| formula | symmetry | experimental value | theory | remark | result |
|---|---|---|---|---|---|
| Cd$_{2}$AsCl | P3m1 | - | GGA-PBEsol | doubtful | c$_{44}$ 6.58 GPa; Poisson's ratio (Voigt–Reuss–Hill average) 0.433; aggregate compressional wave velocity V$_{P}$ 2.821 km/s; shear sound speed (polycrystalline) 0.969 km/s; Debye temperature from elastic constants 107.4 K |
| WMoS$_{2}$Te$_{2}$ | P$\bar{6}$m2 | - | DFT-LDA | - | c$_{44}$ 26.14 GPa; Poisson's ratio (Voigt–Reuss–Hill average) 0.225 |
| Pt | Fm-3m | C44 = 76.5 GPa (fcc), Poisson's ratio = 0.39 (fcc, 293 K), longitudinal speed of sound = 4080 m/s (fcc, 293 K), transverse speed of sound = 1.67 km/s (298 K), Debye temperature = 225 K (average value) | GGA-PBE | - | c$_{44}$ 63.41 GPa; Poisson's ratio (Voigt–Reuss–Hill average) 0.398; aggregate compressional wave velocity V$_{P}$ 3.940 km/s; shear sound speed (polycrystalline) 1.620 km/s; Debye temperature from elastic constants 218.4 K |
| CoPtPd | P3m1 | - | EAM (force field) | - | c$_{44}$ 61.70 GPa; Poisson's ratio (Voigt–Reuss–Hill average) 0.366; aggregate compressional wave velocity V$_{P}$ 4.768 km/s; shear sound speed (polycrystalline) 2.190 km/s; Debye temperature from elastic constants 307.5 K |
| SrNbRu$_{2}$Si$_{2}$ | P4mm | - | MACE-MPA-0 (machine-learned potential) | - | c$_{44}$ 19.96 GPa; Poisson's ratio (Voigt–Reuss–Hill average) 0.331; aggregate compressional wave velocity V$_{P}$ 4.734 km/s; shear sound speed (polycrystalline) 2.381 km/s; Debye temperature from elastic constants 293.5 K |
| Cr$_{2}$MnB$_{2}$ | P4/mbm | - | MACE-MPA-0 (machine-learned potential) | not the ground state | c$_{44}$ 227.4 GPa; Poisson's ratio (Voigt–Reuss–Hill average) 0.214; aggregate compressional wave velocity V$_{P}$ 8.713 km/s; shear sound speed (polycrystalline) 5.255 km/s; Debye temperature from elastic constants 837.1 K |
| Cd$_{2}$SnSiO$_{6}$ | R3 | - | MACE-MPA-0+D3(BJ) (machine-learned potential) | - | c$_{44}$ 26.82 GPa; Poisson's ratio (Voigt–Reuss–Hill average) 0.353; aggregate compressional wave velocity V$_{P}$ 5.671 km/s; shear sound speed (polycrystalline) 2.700 km/s; Debye temperature from elastic constants 396.6 K |
| fcc Rh | - | C44 = 184 GPa (fcc, 300 K), Poisson's ratio = 0.27, longitudinal speed of sound = 6190 m/s, or 6.19 km/s, transverse speed of sound = 3.64 km/s (polycrystal), Debye temperature = 480 K (fcc) | GGA-PBE | - | c$_{44}$ 185.9 GPa; Poisson's ratio (Voigt–Reuss–Hill average) 0.253; aggregate compressional wave velocity V$_{P}$ 6.180 km/s; shear sound speed (polycrystalline) 3.556 km/s; Debye temperature from elastic constants 486.9 K |